Simulation summary

Ru3PdAl4 [Pmmm, No. 47], neutral Ru(Al) (next to 6 Al and 8 Ru), 32-atom cell, from the pure elements by r²SCAN → ΔEf 2.78 eV
MgSbSe3 [R-3, No. 148] by CAM-B3LYP → median photon energy hν for optical transitions 8.147 eV
CaCu2As2(100) surface [P4/nmm, No. 129], 6.2 Å film by r²SCAN → E_vac − EF 4.39 eV
GdZnPO(11-20) surface [R-3m, No. 166], 7.8 Å film by HSE06 → ionization potential 4.44 eV
Ce2S3O [Pn-3m, No. 224] by PBEsol (remark: doubtful) → electron effective mass 1.55 m0
Ga7As6Sb [I-4m2, No. 119] by r²SCAN → a-axis lattice constant 4.060 Å, lattice constant c 40.05 Å
TaPd2 [I4/mmm], (001) surface, 16.7 Å film by r²SCAN+SOC → density of electronic states g(E) within roughly 0.2 eV on either side of the Fermi level 0.549 states/eV per atom
Fe4IrAl5(110) surface [P4/mmm, No. 123], 4.1 Å film by HISS (remark: doubtful) → spin polarization around the Fermi energy 68.34 %
BaSe3 [Cmcm], P substituting for Se (5-fold site), 1 in 24 by DD-RSH-CAM → calculated widest band gap in the vicinity of the Fermi level 1.415 eV, calculated energy gap between occupied and unoccupied states 1.415 eV, total magnetic moment per cell 1 μB, maximum site-projected spin moment 0.331 μB [measured: undoped BaSe3 (P-421m): band gap = 1.6 eV (powder, optical absorption edge)]
CaLa3Se4 [Pm-3m, No. 221], neutral Ca(Se) (next to 6 La), 32-atom cell by HISS → density of electronic states g(E) within roughly 0.4 eV on either side of the Fermi level 0.355 states/eV per atom
W2Mo13 [P-1, No. 2], neutral V(W), 30-atom cell by r²SCAN → mean outward displacement of first-shell atoms from the defect site -0.009 Å, maximum displacement of a host atom from its unrelaxed position 0.036 Å
α-copper indium diselenide, Ru(In), 1 in 8 by HSE06 (remark: doubtful: the run may have ended in a false, metastable or unconverged electronic or spin state) → calculated energy gap between occupied and unoccupied states 0.000 eV
Hf2TiVO8 [Pmmm, No. 47] by HSE12s → calculated energy gap between occupied and unoccupied states 3.234 eV, maximum site-projected spin moment 0.903 μB
ScBiO3(001) surface [P21/c, No. 14], 11.3 Å film by HSE06 → CBM depth below vacuum 1.98 eV
zinc molybdate (ZnMoO4) [C2/c, No. 15] by PBEsol → ΔEf -1.82 eV/atom [measured: ZnMoO4 (P-1): formation enthalpy = -1139.7 kJ/mol]
Zr3WN6 [Cmc21, No. 36], neutral V(W), 40-atom cell, from the pure elements by PBEsol → ΔEf 4.25 eV
CdI2-type nickel dioxide, Co(Ni), 1 in 9 by rVV10 → total magnetic moment per cell 1 μB, maximum site-projected spin moment 0.653 μB
V5Cr4Ni [P4/mmm], (110) surface, 6.1 Å film by r²SCAN → E_vac − EF 4.89 eV
RbMgIrCl6(11-20) surface [P312, No. 149], 9.4 Å film by LDA → calculated bandgap 0.74 eV
HfZr2TiN4 [P3m1] by PET-MAD-S 1.6 (machine-learned potential) → bulk modulus 233 GPa
Sr2FeRuO6 [Fm-3m] by LDA → density of electronic states g(E) within roughly 0.4 eV on either side of the Fermi level 0.566 states/eV per atom, spin polarization around the Fermi energy 38.80 %, maximum site-projected spin moment 3.305 μB
Sc2CoAl3 [P63/mmc] by HSE12s → density of electronic states g(E) within roughly 0.4 eV on either side of the Fermi level 0.392 states/eV per atom
AcZnAsO(100) surface [P4/nmm, No. 129], 4.1 Å film by HSE06 → average nearest-neighbor distance ⟨dNN⟩ 2.396 Å, slab thickness between the outermost nuclei 2.721 Å, separation of the closest pair of atoms 2.333 Å
YNi2Ga [R-3m], (11-20) surface, 12.3 Å film by r²SCAN → surface energy γ 1.67 J/m^2